Simulation summary

Al5Cu4Fe (space group C2/m, No. 12) | EAM (force field) (remark: doubtful: it relaxed to a cell whose proportions differ from the given one's by over 8%) | bulk modulus B 68 GPa
AlGaInP3 (space group Imm2, No. 44) | SevenNet-l3i5 (machine-learned potential) | bulk modulus B 67 GPa
InGa2Sb3 (space group Imm2) | DFT (PBEsol) | bulk modulus B 48 GPa
PtIr2Pd3Ge3 (space group Pm, No. 6) | PET-OMat-S (machine-learned potential) | bulk modulus B 177 GPa
In4Al2N3P3 (space group Cm, No. 8) | PET-OMat-S (machine-learned potential) | bulk modulus B 85 GPa
SnSiO4 (space group Pmmm) | r2SCAN meta-GGA | bulk modulus B 246 GPa
Ta3HfO8 (space group I4/mmm, No. 139) | MACE-MPA-0 (machine-learned potential) | bulk modulus B 300 GPa
ordered MgGe0.5Sn0.5N2 (space group Pc, No. 7) | PET-OMAD-S (machine-learned potential) | bulk modulus B 137 GPa
CuAg3Br4 (space group P-43m) | PET-MAD-S 1.6+D3(BJ) (machine-learned potential) | bulk modulus B 38 GPa
Al3Ga2InP6 (space group P31m, No. 157) | DFT-LDA | bulk modulus B 86 GPa
Sn4Co3Au (space group P2/m, No. 10) | PET-OMat-S (machine-learned potential) | bulk modulus B 104 GPa
In4GaBP3As3 (space group Cm) | PET-MAD-S 1.6 (machine-learned potential) | bulk modulus B 69 GPa
K4Na2MnCl8 (space group I4/mmm) | DFT (PBEsol) | bulk modulus B 19 GPa
SiGe2S6 (space group C2) | PET-OMAD-S+D3(BJ) (machine-learned potential) | bulk modulus B 36 GPa
VAlC2 (space group R3m, No. 160) | DFT (PBEsol) | bulk modulus B 173 GPa
In2Sc3GaN6 (space group Cm) | MACE-MPA-0 (machine-learned potential) | bulk modulus B 124 GPa
alpha-tin (space group Fd-3m, No. 227) | PET-OMAD-S (machine-learned potential) | bulk modulus B 42 GPa [experiment: bulk modulus = 43 GPa (diamond cubic (alpha))]
ordered AlP0.4As0.6 (space group I-4m2, No. 119) | PET-OMat-S (machine-learned potential) | bulk modulus B 73 GPa
SnGe2Te2Se (space group P1, No. 1) | SevenNet-l3i5 (machine-learned potential) | bulk modulus B 30 GPa
MnZrO3 (space group R3c) | PET-OMat-S (machine-learned potential) (remark: not the ground state) | bulk modulus B 160 GPa
In3As2P (space group Cmc21, No. 36) | MACE-MPA-0+D3(BJ) (machine-learned potential) | bulk modulus B 63 GPa
ordered In0.5Al0.5N (space group Pmn21, No. 31) | CHGNet 0.3.0 (machine-learned potential) | bulk modulus B 151 GPa
Cd3ZnMg2O6 (space group Cm, No. 8) | SevenNet-l3i5 (machine-learned potential) | bulk modulus B 105 GPa
ordered Hf0.5Zr0.25Ti0.25N (space group P2/m, No. 10) | DFT (PBEsol) | bulk modulus B 278 GPa
Al2GaTi3 (space group P2/m, No. 10) | MACE-MPA-0 (machine-learned potential) | bulk modulus B 124 GPa
TiSiC2 (space group P63mc, No. 186) | PET-OMAD-S (machine-learned potential) | bulk modulus B 179 GPa
Si2GeC (space group P-4m2, No. 115) | DFT (PBE) | bulk modulus B 113 GPa
Fe3NiAs2 (space group Pmn21) | MACE-MPA-0 (machine-learned potential) | bulk modulus B 128 GPa
Nb2W3 (space group C2/m) | SevenNet-0 (machine-learned potential) | bulk modulus B 238 GPa
Sn2NiCo2S2 (space group C2/m, No. 12) | SevenNet-l3i5 (machine-learned potential) | bulk modulus B 80 GPa
Bi2Pb2Sr2AsCl3 (space group Cm, No. 8) | PET-MAD-S 1.6 (machine-learned potential) | bulk modulus B 29 GPa
InGa2Al3As4P2 (space group P1) | MACE-MPA-0+D3(BJ) (machine-learned potential) | bulk modulus B 83 GPa